Simulation summary

Task: estimate the r2SCAN+rVV10 result for orthorhombic GaI (#63).
Answer: average volume per atom 31.4 Å³/atom

Q: What does r2SCAN+rVV10 give for monoclinic TaHg3ClF5 (#8)?
A: The average volume per atom is 18.5 Å³/atom.

Task: estimate the r2SCAN result for tetragonal SrS3 (#100).
Answer: average volume per atom 22.8 Å³/atom

Task: estimate the PBE result for cubic Tl2LaSr (#225).
Answer: average volume per atom 33.1 Å³/atom

Q: What does r2SCAN+rVV10 give for LaNiSnH2 (P63/mmc)?
A: The average volume per atom is 14.6 Å³/atom.

Task: estimate the r2SCAN result for trigonal Cr2ScKO8 (#147).
Answer: average volume per atom 16.1 Å³/atom

Task: estimate the r2SCAN result for cubic PtRhMgSc (#216).
Answer: average volume per atom 16.0 Å³/atom

Task: estimate the r2SCAN+rVV10 result for beta-PbLi (#221).
Answer: average volume per atom 21.8 Å³/atom
When it is measured, the volume is 21.84 Å³/atom (diffraction).